Calculated properties

DFT-HSE06 predicts that Ga substituting for Zn in Ag2ZnCl4 (space group I-4) (1 in 5) has a computed largest energy gap near the Fermi level of 2.278 eV, a computed E_LUMO − E_HOMO of 0.847 eV, a total spin magnetic moment of the cell of 1 μB and a largest on-site spin moment of 0.366 μB.
DFT-HSE06 predicts that a neutral F vacancy (site 1 of 3) in Mg2AgF5 (space group Cmcm) (48-atom cell) has a computed largest energy gap near the Fermi level of 2.379 eV, a computed E_LUMO − E_HOMO of 1.140 eV, a total spin magnetic moment of the cell of 1 μB and a largest on-site spin moment of 0.201 μB.
r²SCANh predicts that Se substituting for O (site 2 of 3) in thortveitite-type Sc2Ge2O7 (space group C2/m) (1 in 21) has a computed largest energy gap near the Fermi level of 4.618 eV and a computed E_LUMO − E_HOMO of 4.618 eV.
DFT-HSE06 predicts that mercury zinc selenide (Hg2ZnSe3) (space group P3m1) has a computed largest energy gap near the Fermi level of 0.363 eV and a computed E_LUMO − E_HOMO of 0.363 eV.
DFT-HSE06 gives the neutral Se vacancy (V_Se) (site 3 of 4) in TlSbSe2 (space group P1) (cell size N_atoms = 32) a computed largest energy gap near the Fermi level of 0.837 eV and a computed E_LUMO − E_HOMO of 0.837 eV. In experiments on undoped TlSbSe2 (monoclinic, P21), the band gap is 0.82 eV (single crystal).
DFT-PBEsol predicts that P substituting for O (P_O) in rubidium silver oxide (RbAgO2) (space group Cmcm) (substituted fraction x = 1/16) has a computed largest energy gap near the Fermi level of 0.676 eV and a computed E_LUMO − E_HOMO of 0.676 eV.
sX-LDA gives neutral antisite Se on the Te sublattice (Se_Te) in Ge4Se3Te (space group Pm) (cell size N_atoms = 32) a computed largest energy gap near the Fermi level of 1.050 eV and a computed E_LUMO − E_HOMO of 1.050 eV.
DD-RSH-CAM predicts that S substituting for O (S_O) (site 1 of 9) in CaSiO3-walstromite (substituted fraction x = 1/36) has a computed largest energy gap near the Fermi level of 7.646 eV and a computed E_LUMO − E_HOMO of 7.646 eV.
DD-r²SCANH gives neutral antisite In on the Al sublattice (In_Al) (site 2 of 2) in indium aluminum phosphide (In2Al3P5) (space group I-4m2) (cell size N_atoms = 30) a computed largest energy gap near the Fermi level of 2.323 eV and a computed E_LUMO − E_HOMO of 2.323 eV.
DFT-r2SCAN gives Al substituting for Zn in Sr2ZnO2I2 (space group C2/m) (1 in 6) a computed largest energy gap near the Fermi level of 1.847 eV and a computed E_LUMO − E_HOMO of 1.132 eV.
GW (G0W0 from r²SCAN) predicts that SeO2 (space group Pmc21) has a computed largest energy gap near the Fermi level of 5.153 eV and a computed E_LUMO − E_HOMO of 5.153 eV.
r²SCAN+D4 predicts that Ag substituting for Zn (Ag_Zn) (site 3 of 3) in Zn3PBrI2 (space group Pm) (substituted fraction x = 1/12) has a computed largest energy gap near the Fermi level of 1.612 eV and a computed E_LUMO − E_HOMO of 0.000 eV.
HSE06+SOC gives hafnium tin platinum selenide (HfSnPt2Se8) (space group P2/m) a computed largest energy gap near the Fermi level of 0.823 eV and a computed E_LUMO − E_HOMO of 0.823 eV.
DD-PBE0 predicts that Nb substituting for Bi (Nb_Bi) in rhombohedral perovskite BiAlO3 (substituted fraction x = 1/8) has a computed largest energy gap near the Fermi level of 2.427 eV, a computed E_LUMO − E_HOMO of 1.635 eV, a total spin magnetic moment of the cell of 2 μB and a largest on-site spin moment of 1.493 μB.
evGW0@r²SCAN predicts that a neutral H interstitial defect (H_i) in sodium iron oxide (Na4FeO3) (space group Cc) (cell size N_atoms = 48) (remark: doubtful) has a computed largest energy gap near the Fermi level of 1.267 eV.
DFT-r2SCAN predicts that Sn substituting for In in Y2ScInN4 (space group C2/m) (1 in 4) has a computed largest energy gap near the Fermi level of 1.345 eV and a computed E_LUMO − E_HOMO of 0.000 eV.
DFT-HSE06 gives Sn substituting for Sc (Sn_Sc) (site 3 of 3) in scandium selenide (Sc2Se3) (space group R-3) (substituted fraction x = 1/16) a computed largest energy gap near the Fermi level of 0.704 eV, a computed E_LUMO − E_HOMO of 0.369 eV, a total spin magnetic moment of the cell of 1 μB and a largest on-site spin moment of 0.204 μB. In experiments on undoped Sc2Se3 (Fddd), the band gap is 2.13 eV.
HISS gives a sheet of InGa3Se4 a computed largest energy gap near the Fermi level of 2.949 eV and a computed E_LUMO − E_HOMO of 2.949 eV.
HISS predicts that Ta substituting for V (site 1 of 2) in SrNb2V2O11 (space group Cm) (1 in 4) has a computed largest energy gap near the Fermi level of 4.583 eV and a computed E_LUMO − E_HOMO of 4.583 eV. Experimentally, undoped SrNb2V2O11 (Cm) has a band gap of 2.01 eV (powder, UV-vis diffuse reflectance).
DFT-HSE06 predicts that the neutral B vacancy (V_B) in TlCoB2O6 (space group R-3) (cell size N_atoms = 30) has a computed largest energy gap near the Fermi level of 2.231 eV, a computed E_LUMO − E_HOMO of 2.231 eV, a total spin magnetic moment of the cell of 3 μB and a largest on-site spin moment of 0.678 μB.
DFT-r2SCAN predicts that vanadium substituting for Ni in barium nickel oxide (BaNiO3) (space group P63mc) (substituted fraction x = 1/6) has a computed largest energy gap near the Fermi level of 0.830 eV and a computed E_LUMO − E_HOMO of 0.000 eV.
DFT-HSE06 predicts that InAsS4 (space group I-4) has a computed largest energy gap near the Fermi level of 3.079 eV and a computed E_LUMO − E_HOMO of 3.079 eV.
EV93 predicts that lanthanum palladium zinc oxide (La2PdZnO6) (space group R-3) has a computed largest energy gap near the Fermi level of 1.664 eV and a computed E_LUMO − E_HOMO of 1.664 eV.
WC predicts that Ge2ZrTiO6 (space group R3m) has a computed largest energy gap near the Fermi level of 2.277 eV and a computed E_LUMO − E_HOMO of 2.277 eV.
DD-RSH-CAM gives Ge substituting for Te (Ge_Te) in NiAs-type MgTe (space group P63/mmc) (doped with 2.78% germanium) (remark: doubtful: the cells may be in different spin or electronic states, so their differences needn't come from the stated change) a computed largest energy gap near the Fermi level of 0.560 eV and a computed E_LUMO − E_HOMO of 0.560 eV. Measurements on undoped MgTe (phase not stated) find a band gap of 3.49 eV.
HSEsol predicts that In2Ga3P3S3 (space group Pm) has a computed largest energy gap near the Fermi level of 2.075 eV and a computed E_LUMO − E_HOMO of 2.075 eV.
DFT-HSE06 gives Ba substituting for Y (Ba_Y) in yttrium scandium oxide (YScO3) (space group Imma) (substituted fraction x = 1/6) a computed largest energy gap near the Fermi level of 4.098 eV, a computed E_LUMO − E_HOMO of 1.224 eV, a total spin magnetic moment of the cell of 1 μB and a largest on-site spin moment of 0.757 μB. When YScO3 (phase not stated) is measured, the band gap is 5.8 eV (film, co-sputtered on Ge).
DFT-r2SCAN predicts that tungsten titanium oxide (WTiO4) (space group P21) has a computed largest energy gap near the Fermi level of 2.180 eV and a computed E_LUMO − E_HOMO of 0.116 eV.
HISS gives clausthalite (PbSe) a computed largest energy gap near the Fermi level of 0.792 eV and a computed E_LUMO − E_HOMO of 0.792 eV. In the lab, it shows a band gap of 0.26 eV (halite, 298 K).
DFT-PBEsol gives Bi substituting for Zn (Bi_Zn) in chalcopyrite ZnGeP2 (substituted fraction x = 1/10) a computed largest energy gap near the Fermi level of 0.734 eV and a computed E_LUMO − E_HOMO of 0.000 eV. Experimentally, undoped ZnGeP2 (I-42d) has a band gap of 2.0 eV (single crystal, absorption edge and electroreflectance).
HISS gives Pb substituting for Bi (Pb_Bi) (site 1 of 2) in magnesium bismuth oxide (MgBiO3) (space group R3) (doped with 25% lead) (remark: doubtful) a computed largest energy gap near the Fermi level of 1.208 eV.
HSE06+D3(BJ) predicts that Al substituting for Sn (Al_Sn) in hafnium zirconium tin selenide (Hf2ZrSnSe8) (space group P3m1) (substituted fraction x = 1/4) has a computed largest energy gap near the Fermi level of 0.849 eV, a computed E_LUMO − E_HOMO of 0.000 eV and a largest on-site spin moment of 0.130 μB.